DFT results

HISS run on ZrSe2Br2 in C2/m, Nb substituting for Zr, 1 in 10 finished: calculated max. energy gap near EF = 2.335 eV, calculated energy separation between the highest filled and lowest empty states = 2.335 eV, net spin magnetisation per cell = 1 μB, maximum site-projected spin moment = 0.773 μB
GW (G0W0 from r²SCAN) run on HP2-SiS₂, Au incorporated on the Si sublattice (AuSi) (site 3 of 3), substitution level 1/12 finished: calculated max. energy gap near EF = 2.520 eV, calculated energy separation between the highest filled and lowest empty states = 1.445 eV
optB88-vdW run on α-TeO2 in P41212, Na substituting for Te, 12.5% Na finished: calculated max. energy gap near EF = 0.585 eV, calculated energy separation between the highest filled and lowest empty states = 0.000 eV [experiment: undoped TeO2 (α, P41212): optical gap 3.75 eV]
DD-RSH-CAM run on In₂Sn₃S₇ (indium tin sulfide) in No. 11, neutral missing S atom (VS) (site 2 of 7), 48 atoms/cell finished: calculated max. energy gap near EF = 1.303 eV, calculated energy separation between the highest filled and lowest empty states = 1.303 eV
DD-r²SCANH run on CuBC₄N₄ in No. 215 finished: calculated max. energy gap near EF = 6.295 eV, calculated energy separation between the highest filled and lowest empty states = 6.295 eV
HSE06+D3(BJ) run on InSb₃S₆ in No. 36, neutral missing In atom (VIn), 40 atoms/cell finished: calculated max. energy gap near EF = 1.351 eV, calculated energy separation between the highest filled and lowest empty states = 0.000 eV
MGGAC run on Rb2SiAs2 in Ibam, neutral Si vacancy, 30-atom cell finished: calculated max. energy gap near EF = 1.020 eV, calculated energy separation between the highest filled and lowest empty states = 1.020 eV
DD-RSH-CAM run on La₃LuO₆ (lanthanum lutetium oxide) in No. 148, neutral missing O atom (VO) (site 1 of 2), 40 atoms/cell finished: calculated max. energy gap near EF = 4.220 eV, calculated energy separation between the highest filled and lowest empty states = 2.435 eV
MN12-SX run on Cu2SiS3 in Cmc21 finished: calculated max. energy gap near EF = 2.572 eV, calculated energy separation between the highest filled and lowest empty states = 2.572 eV [experiment: Cu2SiS3 (Cc): band gap 2.56 eV (powder)]
HSE06 run on K₂RuF₂Cl₄ in No. 12 finished: calculated max. energy gap near EF = 2.275 eV, calculated energy separation between the highest filled and lowest empty states = 2.275 eV, maximum site-projected spin moment = 1.352 μB
mTASK run on K2SrThSe4 in P2/m finished: calculated max. energy gap near EF = 3.706 eV, calculated energy separation between the highest filled and lowest empty states = 3.706 eV
HSE06 run on InTaO₄ (indium tantalum oxide) in No. 12, Hf incorporated on the Ta sublattice (HfTa), substitution level 1/6 finished: calculated max. energy gap near EF = 2.903 eV, calculated energy separation between the highest filled and lowest empty states = 2.194 eV, net spin magnetisation per cell = 1 μB, maximum site-projected spin moment = 0.834 μB
HSE06 run on roquesite (CuInS₂), W incorporated on the In sublattice (WIn), substitution level 1/10 finished: calculated max. energy gap near EF = 0.584 eV, calculated energy separation between the highest filled and lowest empty states = 0.342 eV, net spin magnetisation per cell = 1 μB, maximum site-projected spin moment = 0.596 μB [experiment: undoped CuInS2 (chalcopyrite, I-42d): band gap 1.5 eV]
r²SCAN+rVV10 run on MoO₃-II in No. 11, In incorporated on the Mo sublattice (InMo), substitution level 1/8 finished: calculated max. energy gap near EF = 0.996 eV, calculated energy separation between the highest filled and lowest empty states = 0.996 eV [experiment: undoped MoO3 (Pnma): band gap 2.9 eV (crystalline)]
revM11 run on CdP₂ (cadmium phosphide) in No. 33, Cu incorporated on the P sublattice (CuP) (site 1 of 2), substitution level 1/16 finished: calculated max. energy gap near EF = 5.789 eV, calculated energy separation between the highest filled and lowest empty states = 5.789 eV [experiment: undoped CdP2 (phase not stated): band gap 1.93 eV (approximate)]
HSE06 run on cubic CaSiO3 perovskite in Pm-3m, Nb substituting for Ca, 1 in 8 finished: calculated max. energy gap near EF = 3.427 eV, calculated energy separation between the highest filled and lowest empty states = 1.353 eV, net spin magnetisation per cell = 3 μB, maximum site-projected spin moment = 2.310 μB